DFT results

Q: What does r2SCAN meta-GGA give for cubic ordered Zr0.5Hf0.5Zn2 (space group F-43m) (with the lattice vectors of ZrTiZn4)?
A: The lowest optical-branch frequency at the BZ center (negative for an imaginary mode) is 113.5 cm-1.

Task: estimate the GGA-PBEsol result for cubic Cs2NaRhF6 (space group Fm-3m).
Answer: lowest optical-branch frequency at the BZ center (negative for an imaginary mode) 72.43 cm-1, mean electronic dielectric constant ε_∞ 2.623, direction-averaged n(0) 1.620 and linear birefringence (e-ray index minus o-ray index) 0.000

Q: What does optB88-vdW give for orthorhombic GaAl2Bi3 (space group Imm2)?
A: The lowest optical-branch frequency at the BZ center (negative for an imaginary mode) is 42.21 cm-1.

As measured, KTaO3 (Pm-3m) has a smallest direct gap of 4.35 eV (single crystal, spectroscopic ellipsometry).
Task: estimate the HSE06 hybrid DFT result for cubic perovskite potassium tantalum oxide.
Answer: computed direct band gap 4.153 eV

Q: What does r2SCAN meta-GGA give for orthorhombic Y2Ir2Cu (space group Immm) (-1.5% uniaxial strain parallel to [010])?
A: The lowest optical-branch frequency at the BZ center (negative for an imaginary mode) is 88.02 cm-1.

Task: estimate the PBEsol+DMFT result for orthorhombic TiSi3C4 (space group Amm2).
Answer: largest local d moment surviving at long times in the paramagnet 0.000 μ_B and maximum equal-time d-shell moment 1.436 μ_B

Task: estimate the evGW0@r2SCAN result for Cs2NaGaCl6 (space group Fm-3m).
Answer: computed direct band gap 6.119 eV

Q: What does r2SCAN meta-GGA give for triclinic Mg5CdS2Se4 (space group P1)?
A: The computed bandgap energy is 3.02 eV.

Q: What does TM give for rhombohedral YWN3 (space group R3c) (at p = 10 GPa)?
A: The volume is 11.6 Å^3/atom.

Q: What does r2SCAN meta-GGA give for Na2SrO2 (space group P-3m1)?
A: The volume is 15.0 Å^3/atom.

Task: estimate the r2SCAN meta-GGA result for Al3B3As4Sb2 (space group P3m1) (-0.75% biaxial strain in the (0001) plane) (remark: without LO-TO splitting).
Answer: highest phonon wavenumber at q = 0 (without LO–TO splitting) 618 cm-1

Q: What does SCAN give for orthorhombic V3Ag (space group Cmmm)?
A: The mean density of states in a window of roughly ±0.2 eV centred on E_F is 1.048 states/eV per atom and the average Fermi velocity is 2.858 10⁵ m/s.

Task: estimate the r2SCAN-L result for orthorhombic PtNiSi2 (space group Pmc21).
Answer: mean density of states in a window of roughly ±0.2 eV centred on E_F 0.249 states/eV per atom

Q: What does SevenNet-0 (machine-learned potential) give for orthorhombic FeRuSi8 (space group Cmmm)?
A: The volume is 14.8 Å^3/atom.

Task: estimate the GGA-PBEsol result for GaAlSb2 (space group Pmm2) (remark: doubtful).
Answer: conduction-band effective mass 0.04 m0

Q: What does r2SCAN meta-GGA give for monoclinic Sr4O2I3Br (space group Cm)?
A: The density is 4.507 g/cm3, the mean NN distance is 2.757 Å, the lattice parameter a is 14.84 Å, the b-axis lattice constant is 6.466 Å, the unit cell dimension c is 7.480 Å and the β (conventional cell) is 120.1 degrees.

Task: estimate the HSE06 hybrid DFT result for rhombohedral Li3NbS3Te (space group R3m) (biaxially strained by -2% in the (0001) plane).
Answer: computed direct band gap 3.347 eV

Q: What does vdW-DF3-opt1 give for orthorhombic KVBrCl5 (space group Imm2)?
A: The ΔE_f is -1.41 eV atom⁻¹.

Task: estimate the WC result for trigonal Mg2CdHgTe4 (space group P3m1) (biaxially strained by +1% in the (0001) plane).
Answer: energy relative to the unstrained structure 1.274 meV atom⁻¹ and average of the two in-plane principal stresses (tension taken as positive) 0.657 GPa

Q: What does BLYP give for tetragonal ordered MgS0.2Se0.8 (space group I4/mmm) (biaxially strained by -1.5% in the (001) plane)?
A: The volume is 20.9 Å^3/atom.

Q: What does AM05 give for tetragonal HfCd (space group P4/nmm)?
A: The computed bandgap energy is 0.00 eV.

Task: estimate the r2SCAN meta-GGA result for monoclinic Ca2LuWO6 (space group C2/m) (remark: without LO-TO splitting).
Answer: highest phonon wavenumber at q = 0 (without LO–TO splitting) 795 cm-1

Task: estimate the GGA-PBEsol result for Sr6HfO8 (space group Fm-3m) (remark: doubtful).
Answer: directionally averaged hole effective mass (harmonic mean) 1.320 m0

As measured, CdSe (P63mc) has a density of 5.66 g/cm³.
Q: What does r2SCAN meta-GGA give for rhombohedral cadmium(II) selenide (space group R3m)?
A: The density is 5.505 g/cm3, the mean NN distance is 2.656 Å, the lattice parameter a is 4.340 Å, the unit cell dimension c is 53.09 Å and the average of the 4 shortest interatomic distances from the Cd site is 2.657 Å.